tetragonal vanadium pentoxide [#85] by r2SCAN+U → calculated smallest direct gap 1.63 eV; vs measured: V2O5 (Pmmn): smallest direct gap 2.3 eV (powder, diffuse reflectance)